formula & space group & case & experiment & theory & remark & result \\
\hline
TaNbAg2 & P4/mmm & - & - & PET-OMAD-S (machine-learned potential) & - & cell volume per atom 16.8 Å3/atom \\
rock-salt ZrN & - & -1.5% (001) biaxial strain & unstrained ZrN (Fm-3m): volume = 11.99 Å³/atom (diffraction) & r²SCAN & - & cell volume per atom 11.8 Å3/atom \\
cubic WSi & Pm-3m & - & - & PW91 & doubtful & mean Fermi speed 4.486 10⁵ m/s \\
hexagonal diamond Si & - & +1.5% (10-10) biaxial strain & unstrained Si (Fd-3m): smallest direct gap = 3.5 eV (approximate value) & GFN1-xTB (tight binding) & - & theoretical direct gap E_g,dir 0.810 eV \\
ZnCSe3 & R-3c & - & - & r²SCAN & doubtful: the gap is so narrow that the bands may be inverted & directional harmonic mean hole mass ⟨1/m_h*⟩⁻¹ 0.398 mₑ \\
orthorhombic ZrTiN & Pmn21 & - & - & GGA-PBEsol & - & mean density of states in a window of roughly ±0.2 eV centred on E_F 0.503 states/eV per atom; VRH shear modulus G 105.1 GPa; Hill Young's modulus E_H 267.8 GPa; Drude plasma energy ħω_p averaged over directions 3.700 eV; direction-averaged resistivity scaling figure of merit (ρ_0λ) 14.01 10⁻¹⁶ Ω m²; Voigt-Reuss-Hill Poisson ratio ν_VRH 0.274 \\
B2 CoAl & Pm-3m & - & - & AM05 & - & mean density of states in a window of roughly ±0.2 eV centred on E_F 0.421 states/eV per atom; Drude plasma energy ħω_p averaged over directions 4.060 eV; direction-averaged resistivity scaling figure of merit (ρ_0λ) 16.81 10⁻¹⁶ Ω m² \\
α-Sn & Fd-3m & - & - & r²SCAN & doubtful & mean density of states in a window of roughly ±0.2 eV centred on E_F 0.031 states/eV per atom \\
hcp Ag & P63/mmc & pressure: 3 GPa & - & GGA-PBEsol & without LO-TO splitting & highest optical phonon frequency at Γ 184 cm^-1 \\
rock-salt CaTe & Fm-3m & -1% (001) biaxial strain & - & GGA-PBEsol & - & VRH shear modulus G 26.57 GPa; Hill Young's modulus E_H 66.24 GPa; strain energy per atom 2.144 meV/atom; average in-plane stress (tensile positive) -1.113 GPa; Voigt-Reuss-Hill Poisson ratio ν_VRH 0.247 \\
ScYN2 & P4/nmm & - & - & rVV10 & doubtful: the gap is so narrow that the bands may be crossed or inverted & theoretical direct gap E_g,dir 0.091 eV \\
cubic AgCuSn & F-43m & - & - & GGA-PBE & - & cell volume per atom 19.8 Å3/atom \\
trigonal AuPd2In & P-3m1 & - & - & PET-MAD-S 1.6 (machine-learned potential) & without LO-TO splitting & highest optical phonon frequency at Γ 211 cm^-1 \\
tetragonal SnSiO4 & I-4 & - & - & GGA-PBEsol & without LO-TO splitting & highest optical phonon frequency at Γ 938 cm^-1 \\
orthorhombic Sr2PdO3 & Immm & - & volume = 15.10 Å³/atom (diffraction) & LAK & - & cell volume per atom 15.7 Å3/atom \\
rock-salt LaS & Fm-3m & - & - & LDA & - & mean density of states in a window of roughly ±0.2 eV centred on E_F 0.543 states/eV per atom; mean Fermi speed 7.233 10⁵ m/s; VRH shear modulus G 44.76 GPa; Hill Young's modulus E_H 116.2 GPa; c11 236.7 GPa; c12 25.38 GPa \\
NiAs-type SnCu & P63/mmc & ε_[0001] = -2%, uniaxial & - & GGA-PBEsol & - & intrinsic resistivity at 300 K 5.4 uOhm cm \\
elpasolite Cs2NaYF6 & Fm-3m & - & - & GGA-PBEsol & - & VRH shear modulus G 19.88 GPa; Hill Young's modulus E_H 50.51 GPa; c11 63.33 GPa; c12 23.29 GPa; c44 19.79 GPa \\
zircon (ZrSiO4) & - & pressure: 10 GPa & ZrSiO4 (I41/amd) at ambient pressure: volume = 10.93 Å³/atom (diffraction) & GGA-PBE & - & cell volume per atom 10.7 Å3/atom \\
cubic RuPtAgTa & F-43m & - & - & GGA-PBEsol & - & E_f -0.15 eV atom⁻¹ \\
rock-salt ZrC & Fm-3m & at 8 GPa & ZrC (Fm-3m) at ambient pressure: bulk modulus = 220 GPa (single crystal, 298 K) & PET-OMAD-S (machine-learned potential) & - & bulk modulus 237 GPa \\
rock-salt MgS & Fm-3m & +2% biaxial strain in the (001) plane, other dimensions held & - & GGA-PBEsol & - & average distance from each atom to its closest neighbor 2.589 Å; shortest Mg–neighbor distance in the first coordination shell 2.589 Å; maximum first-shell Mg–neighbour separation r_max 2.641 Å \\
rock-salt TiC & Fm-3m & ε_[111] = -0.5%, uniaxial & unstrained TiC (Fm-3m): volume = 10.13 Å³/atom (diffraction) & GGA-PBEsol & - & cell volume per atom 9.9 Å3/atom \\
rhombohedral BeZnSeTe & R3m & ε_[0001] = +1%, uniaxial & - & GGA-PBEsol & - & cell volume per atom 22.3 Å3/atom \\
cuprite Cu2O & - & ε_[001] = +1%, uniaxial & - & rigid-ion Morse (force field) & - & strain energy per atom -0.050 meV/atom; tension-positive uniaxial stress -0.124 GPa \\
rock-salt YS & - & (001) biaxial strain, ε_∥ = +1.6%, ε_⊥ = 0 & - & GGA-PBEsol & - & phonon-induced electrical resistivity parallel to the basal plane at 300 K 25.46 uOhm cm; phonon-limited electrical resistivity ρ_c at 300 K 21.51 uOhm cm; λ_e-ph 0.697; electron mean free path (EMFP) at 300 K 4.264 nm \\
Ti6AlInC2 & Fm-3m & - & - & PET-MAD-S 1.6 (machine-learned potential) & - & cell volume per atom 14.8 Å3/atom \\
tetragonal Cd2STe & P-4m2 & - & - & rev-vdW-DF2 & - & electron band mass 0.05 mₑ \\
BaAlGeH & P3m1 & -1% biaxial strain in the (0001) plane & - & r²SCAN & - & electron band mass 0.49 mₑ \\
w-BN & P63mc & [1-100]–[0001] shear strain: +1.5% & - & PET-OMAD-S (machine-learned potential) & - & strain energy per atom 1.277 meV/atom; shearing stress (τ) 4.662 GPa \\
NaBiTe2 & R-3m & - & - & rev-vdW-DF2 & - & theoretical band gap 1.03 eV \\
LaAlGe & I41md & +3.6% biaxial strain in the (001) plane & unstrained LaAlGe (I41md): volume = 23.23 Å³/atom (diffraction) & revPBE+D3(BJ) & - & cell volume per atom 23.7 Å3/atom \\